{"compound": "IrSn4", "space_group": "Ccce", "method": "DFT-PBE", "atomic volume [Å³/atom]": 24.2, "experiment": "IrSn4 (I41/acd): volume = 22.66 Å³/atom (diffraction)"}
{"compound": "Pt3PdFe3", "space_group": "R3, No. 146", "method": "EAM (force field)", "second-order elastic constant C44 [GPa]": 47.63, "ν_VRH": 0.387, "longitudinal wave speed cL in a polycrystal [km/s]": 4.373, "transverse sound velocity vt of the polycrystalline aggregate [km/s]": 1.880, "Debye temperature ΘD from the average sound velocity [K]": 268.4}
{"compound": "hcp Fe", "system": "(0001) plane strained biaxially by +0.5%", "method": "optB88-vdW", "D(E) averaged from about 0.2 eV below to about 0.2 eV above EF [states/eV per atom]": 1.248, "average electron speed at the Fermi level [10⁵ m/s]": 3.644, "E_strain [meV per atom]": 1.232, "average in-plane stress (tensile positive) [GPa]": 2.883}
{"compound": "ω-Ti", "system": "(11-20) plane strained biaxially by +0.8%", "method": "EAM (force field)", "E_strain [meV per atom]": 1.267, "average in-plane stress (tensile positive) [GPa]": 1.423}